Computed values

With r2SCAN meta-GGA, we obtain for LaAcP₂ (R3̄m) a net moment of 0.00 μB/atom.

With r2SCAN meta-GGA, we obtain for Ti₂Ga₅Ge (P4̄m2) an energy of formation of -0.37 eV/atom.

With r2SCAN meta-GGA, we obtain for Co₃VN₄ (P4̄3m) an energy of formation of -0.25 eV/atom.

Calculations on Nb₂CoAl₃ (P6₃/mmc) with r2SCAN meta-GGA yield a bulk modulus of 163 GPa.

With r2SCAN+rVV10, we obtain for ZnPd(BO₃)₂ (R3̄) a bulk modulus of 182 GPa.

With r2SCANh, we obtain for MnBe₂P₂ (P3̄m1) a net moment of 0.00 μB/atom.

Calculations on KSc₃Zr₂S₆(011̄2) (P3̄m1) with r2SCAN meta-GGA yield a surface energy of 0.72 J/m2.

Calculations on Sc₂CI (P6₃/mmc) with r2SCAN meta-GGA yield a volume of 18.9 Å³/atom.

With the study of doping limits (r2SCAN, against HSE06's band edges), we obtain for K₂HgGeS₄ (I4̄2m) a p-type doping limit above the valence-band top of 0.70 eV, a n-type doping limit below the conduction-band bottom of 1.43 eV and a higher doping limit of 1.43 eV.

With r2SCAN meta-GGA, we obtain for Lu₃InCr₆O₂₄ (C2) a net moment of 0.00 μB/atom.

With r2SCAN+rVV10, we obtain for rhombohedral GeSe(011̄2) a surface energy of 0.35 J/m2.

With r2SCAN meta-GGA, we obtain for ordered In₀.₅Al₀.₅P (Pmn2₁) an energy of formation of -0.54 eV/atom.

Calculations on alpha-MoTe₂ with r2SCAN+rVV10 yield a density of 7.57 g/cm³, an energy above competing phases of -79 meV/atom and a cohesive energy of 3.98 eV/atom. In the lab, it shows a density of 7.7 g/cm³ (hexagonal, 298 K) and a cohesive energy of 4.05 eV per atom (heats of formation).

With HSE06 hybrid DFT, we obtain for K15Ga7Al8O28(NH2)F3 (P1) a computed band gap of 4.80 eV.

With r2SCAN meta-GGA, we obtain for Pb₂RuO₆ (P4₂/mnm) an energy of formation of -1.04 eV/atom.

Calculations on Ca6Cd2As2S5 (R-3m) with r2SCAN+rVV10 yield a density of 3.68 g/cm³, an energy above competing phases of 35 meV/atom and a cohesive energy of 4.37 eV/atom.

Calculations on CsZr₆BCl₁₄ (Cmce) with r2SCAN+rVV10 yield a net moment of 0.00 μB/atom.

With r2SCAN meta-GGA, we obtain for Cu4Mg7GaAl4Se16 (P-4) a volume of 24.0 Å³/atom.

With r2SCAN meta-GGA, we obtain for Zr₂O₂Te (P3̄m1) an energy of formation of -2.37 eV/atom.

Calculations on Co₃B(110) (I4̄) with RPBE (remark: on (110), O nearest to Co, H to B) yield a barrier to splitting gaseous H2O in RPBE of 0.63 eV, a barrier to splitting adsorbed H2O in RPBE of 0.96 eV and a transition-state energy for splitting H2O in RPBE of 0.63 eV.

Calculations on Ag₂CrO₄ (Fddd) with r2SCAN meta-GGA yield a bulk modulus of 65 GPa. When Ag2CrO4 (Pnma) is measured, the bulk modulus is 52 GPa (powder, 295 K, X-ray diffraction in a diamond-anvil cell to 3.5 GPa).

Calculations on IrO₃ (Im3̄) with r2SCAN meta-GGA yield a bulk modulus of 120 GPa.

Calculations on BiAuCl₄ (P4₁22) with r2SCAN meta-GGA yield a density of 4.30 g/cm³, an energy above competing phases of 61 meV/atom and a cohesive energy of 2.60 eV/atom.

With r2SCAN meta-GGA, we obtain for La₅Sn₄ (Pnma) (elements: metals) an energy of the cheapest swap of two unlike atoms of 2.81 eV.

Calculations on K₈Sr₈BiV₇O₃₂ (P1) with HSE06 hybrid DFT yield a computed band gap of 3.80 eV.

Calculations on Cd₄BeS₅ (I4̄) with HSE06 hybrid DFT yield an energy of the cheapest swap of two unlike atoms of 0.44 eV.

With r2SCAN+rVV10, we obtain for HgIn₂GaSnP₅ (P2₁) a shear modulus of 36 GPa and a Young's modulus of 93 GPa.

Calculations on BiSc₇In₈F₄₈ (R3̄) with r2SCAN0 yield a density of 3.79 g/cm³ and an energy above competing phases of 11 meV/atom.

With HSE06 hybrid DFT, we obtain for AlAsO₃ (P6₃22) a computed band gap of 4.98 eV.

Calculations on Cs₂₄O₇Te₄ (Pm) with r2SCAN+rVV10 yield a density of 3.82 g/cm³, an energy above competing phases of 39 meV/atom, a cohesive energy of 2.54 eV/atom and a states at Fermi level of 0.15 per eV per atom.

With r2SCAN meta-GGA, we obtain for Ti₂OsAl (Fm3̄m) a shear modulus of 40 GPa and a Young's modulus of 112 GPa.

With r2SCAN meta-GGA, we obtain for ZrSi2N4 (P-3m1) a volume of 11.3 Å³/atom.